DFT results

A (11-20) film of Bi (about 12 Å thick, with Sn for the outermost Bi) was studied in DFT-PBE, where its mean distance to the nearest neighbour equals 3.024 Å, its height between the outermost atoms equals 8.712 Å and its distance from a replaced site to the nearest atom of the rest of the film equals 3.012 Å.

The (10-10) surface of AuCuSb2 in P-3m1 (7.4 Å film) was studied in DFT (LDA) (remark: doubtful), where its density of states within about 0.2 eV of the Fermi level equals 0.293 states/eV per atom.

Within MACE-MPA-0+D3(BJ) (machine-learned potential), the (001) surface of LiMgN in Pnma (5.0 Å film) is found to have a surface energy of 2.22 J/m².

Iodine replacing tellurium (site 1 of 2) in Zn$_5$Se$_2$Te$_3$ in F222, No. 22 (1-in-9 replacement) was studied in DFT-PBE, where its substitution energy equals 1.07 eV.

A (110) surface slab of InN (approx. thickness 8 Å, Al instead of the outermost In) was studied in RPBE, where its density of states within about 0.2 eV of the Fermi level equals 0.245 states/eV per atom.

Within PBE+U, vanadium replacing tungsten in WMoO$_6$ in P4mm, No. 99 (1-in-4 replacement) (remark: doubtful) is found to have a net spin moment of the cell of 0.043 μB and a largest spin moment on one atom of 0.004 μB.

Te substituting for I (site 1 of 2) in 4H-CdI2 in P63mc (1 in 16) was studied in DFT-HSE06 (remark: doubtful), where its net spin moment of the cell equals 1 μB.

Within HSE06@PBE, the (001) CsI$_3$ surface in Pnma, No. 62 (5.0 Å thick film) is found to have a computed band gap of 3.02 eV. When bulk CsI3 (Pnma) is measured, the band gap is 1.79 eV (single crystal).

The (110) surface of bcc Fe in Im-3m (10.0 Å film) was studied in PW91, where its density of states within about 0.2 eV of the Fermi level equals 1.183 states/eV per atom, its spin polarisation near the Fermi level equals 17.21 % and its largest spin moment on one atom equals 2.461 μB.

A neutral vacant strontium site in SrTiO$_3$ in Amm2, No. 38 (simulation box of 30 atoms) was studied in DFT-PBE (remark: doubtful: the moment doesn't fit the electron count, so bands are partly filled on this k-mesh), where its net spin moment of the cell equals 0.584 μB and its largest spin moment on one atom equals 0.045 μB.

Within HSE06@PBE, the (001) GeSiO$_4$ surface in P2$_1$, No. 4 (21.4 Å thick film) is found to have an ionization potential of 9.54 eV.

Within Tersoff (force field), hexagonal diamond Si is found to have an elastic constant C44 of 55.19 GPa, a Poisson's ratio (Hill average) of 0.257, a longitudinal speed of sound in a polycrystal of 8.689 km/s, a transverse speed of sound in a polycrystal of 4.970 km/s and an elastic Debye temperature of 605.7 K. When Si (Fd-3m) is measured, the longitudinal speed of sound is 9101 m/s, or 9.101 km/s and the transverse speed of sound is 5.84 km/s (approximate). When Si (diamond, Fd-3m) is measured, the Poisson's ratio is 0.27 (single crystal, 300 K). When Si (diamond-type, Fd-3m) is measured, the Debye temperature is 636 K (calorimetric).

SiGe$_5$C$_6$ in P31m, No. 157 was studied in DFT-PBEsol, where its highest zone-centre vibration of the computed cell equals 785.9 cm⁻¹, its energy of mixing from SiC and GeC in the P63mc structure equals 1.437 meV/atom, its hole mass (harmonic mean over directions) equals 0.505 m_e, its shear modulus (Hill average) equals 158.9 GPa, its Young's modulus (Hill average) equals 373.8 GPa and its Poisson's ratio (Hill average) equals 0.176.

The (11-20) surface of CdZnO2 in R3m (3.4 Å film) was studied in PBEsol+D3 (remark: doubtful: it includes the strain energy of another functional's geometry), where its surface energy equals 0.97 J/m².

Within DFT-PBEsol, the (100) surface of Ga2AlPAs2 in I-4m2 (7.9 Å film) is found to have an electron affinity of 4.21 eV.

Ta$_2$WMoAl$_{12}$ in Pmmm, No. 47 was studied in DFT-PBE (remark: doubtful), where its density of states within about 0.4 eV of the Fermi level equals 0.372 states/eV per atom.

The (001) surface of rutile ZnF2 in P42/mnm (6.3 Å film) was studied in HSE06@PBE, where its computed band gap equals 6.28 eV. When bulk ZnF2 (P42/mnm) is measured, the band gap is 7.0 eV.

SnGeSb$_4$Te$_8$ in Cm, No. 8 was studied in PBE+D3(BJ), where its lattice constant a equals 27.40 Å, its lattice constant b equals 4.284 Å, its lattice constant c equals 7.427 Å, its density equals 6.501 g/cm³, its mean distance to the nearest neighbour equals 2.983 Å and its β of the conventional cell equals 95.24 °.

Within PBE+D3(BJ), a nanosheet of BiI$_3$ in P$\bar{3}$1m, No. 162 (layer number N = 1) is found to have a computed band gap of 2.56 eV. As measured, BiI3 (6-layer polytype, R-3) has a band gap of 2.8 eV (film, 1 layer, scanning tunnelling spectroscopy).

Within DFT-PBEsol, the (100) surface of ScAlO3 in C2/m (6.2 Å film) is found to have a computed smallest direct gap of 4.629 eV.

Within WC, phosphorus replacing carbon in Si$_3$C in P$\bar{4}$m2, No. 115 (1-in-8 replacement) is found to have a density of states within about 0.4 eV of the Fermi level of 0.106 states/eV per atom.

A neutral vacant silicon site (site 3 of 6) in GeSi$_6$C$_6$Sn in Cm, No. 8 (simulation box of 42 atoms) was studied in GFN1-xTB (tight binding), where its density of states within about 0.4 eV of the Fermi level equals 0.212 states/eV per atom.

Sn$_2$SiGe$_3$ in P3m1, No. 156 was studied in DFT-PBEsol, where its volume equals 26.0 Å³ per atom.

Within WC, the (11-20) surface of wurtzite AlP in P63mc (9.7 Å film) is found to have an electron affinity of 4.03 eV.

MgZnSe$_2$ in P4/mmm, No. 123 was studied in DFT-PBEsol (remark: doubtful), where its density of states within about 0.2 eV of the Fermi level equals 0.156 states/eV per atom.

Within DFT-PBEsol, silicon replacing phosphorus in SD-Li$_2$PNO$_2$ (1-in-6 replacement) is found to have a substitution energy of 1.30 eV.

Magnesium replacing gallium in GaP in P3m1, No. 156 (1-in-18 replacement) was studied in PBE0, where its computed widest gap near the Fermi level equals 1.734 eV, its computed gap between filled and empty levels equals 0.611 eV, its net spin moment of the cell equals 1 μB and its largest spin moment on one atom equals 0.047 μB. When undoped GaP (phase not stated) is measured, the band gap is 2.34 eV (77 K, indirect).

Within DFT-PBEsol, AlB2-type NbB$_2$ in P6/mmm, No. 191 is found to have a lattice constant a of 3.096 Å, a lattice constant c of 3.285 Å, a density of 6.972 g/cm³, a mean distance to the nearest neighbour of 2.001 Å and a shortest distance between two atoms of 1.788 Å. As measured, it has a = 3.112, c = 3.265 Å (AlB2-type hexagonal, powder XRD) and a density of 7 g/cm³ (ε, hexagonal, theoretical density from lattice).

Within PBE+D3(BJ), a nanosheet of Ga$_2$SeS in C2/m, No. 12 (layer number N = 1) is found to have an ionization potential of 6.05 eV.

Within vdW-DF-C09, HfTaNb$_2$N$_4$ in Pmm2, No. 25 is found to have a density of states within about 0.4 eV of the Fermi level of 0.299 states/eV per atom.

the (11$\bar{2}$0) MoP surface in P$\bar{6}$m2, No. 187 (9.6 Å thick film) was studied in DFT-r2SCAN, where its work function equals 4.59 eV.

Phosphorus replacing boron (10-fold site) in Fe$_2$Ni$_2$B$_3$ in C2/c, No. 15 (16.7% P-doped) was studied in DFT-PBEsol (remark: doubtful: the average over energy may be far from the value at the Fermi level itself, and can even change the other way), where its density of states within about 0.4 eV of the Fermi level equals 0.728 states/eV per atom.